Calculations on ordered Sn₀.₅Ge₀.₂₅Si₀.₂₅ [P4̄m2] with GFN1-xTB (tight binding) yield an elastic constant C44 of 19.24 GPa, a Poisson's ratio (Hill average) of 0.388, a Vickers hardness (empirical estimate) of 2.392 GPa, a longitudinal speed of sound in a polycrystal of 4.157 km/s, a transverse speed of sound in a polycrystal of 1.776 km/s and an elastic Debye temperature of 196.9 K.
Calculations on K₂PdBr₄ (potassium tetrabromopalladate) [P4/mmm] (+2% axial strain in the [001] direction) with DFT-PBEsol (remark: doubtful) yield a hole mass (harmonic mean over directions) of 3.451 m_e.
Calculations on Ag1 Al6 [R3̄] with DFT-PBEsol yield a bulk modulus of 88 GPa.
With PET-MAD-S 1.6 (machine-learned potential), we obtain for Cd2 Mg1 S2 Se1 [I4̄m2] a volume of 25.5 Å³/atom.
With GFN1-xTB (tight binding), we obtain for zincblende boron phosphide [F4̄3m] (-3% axial strain in the [111] direction) an energy relative to the unstrained cell of 12.61 meV/atom and a uniaxial stress, positive in tension of -11.40 GPa.
With DFT (LDA), we obtain for fcc Ir [Fm-3m] a volume of 13.8 Å³/atom. Experimentally, Ir (Fm-3m) has a volume of 14.15 Å³/atom (diffraction).
With HSE06@PBE, we obtain for wurtzite aluminum nitride (+2% (0001) biaxial strain, out-of-plane dimension fixed) a theoretical smallest direct gap of 5.062 eV. In experiments on unstrained AlN (wurtzite, P63mc), the band gap is 6.0 eV (300 K).
Calculations on epsilon-ZrH2 [I4/mmm] (-3.6% uniaxial strain along [100]) with PET-OMAD-S (machine-learned potential) yield a volume of 9.0 Å³/atom. As measured, unstrained ZrH2 (I4/mmm) has a volume of 9.13 Å³/atom (diffraction).
Calculations on ordered Ga₀.₇₅Al₀.₂₅As [R3m] with mBJ yield a theoretical smallest direct gap of 1.675 eV. In experiments on Ga0.75Al0.25As (alloy, F-43m), the band gap is 1.81 eV (film, 300 K, direct, reflectivity).
Calculations on CdCl2-type cadmium(II) bromide [R3̄m] with hybrid DFT (HSE06) yield a theoretical smallest direct gap of 3.929 eV. In experiments on it, the band gap is 4.5 eV.
Calculations on Hf1 N4 Ta1 Zr2 [P6̄m2] (same cell size and shape as Zr₂TaNbN₄) with PW91 yield a density of states within about 0.2 eV of the Fermi level of 0.371 states/eV per atom.
Calculations on Ge1 Pd1 Ti1 [F4̄3m] with DFT-PBEsol yield a lowest optical phonon at the zone centre (negative if imaginary) of 207.3 cm⁻¹, a mean electronic relative permittivity of 21.58, a mean lattice thermal conductivity at 300 K of 27.75 W/(m K), a mean lattice thermal conductivity at 300 K with a single isotope of each element of 29.56 W/(m K), a long-wavelength refractive index (mean over directions) of 4.646 and a birefringence (extraordinary less ordinary index) of 0.000.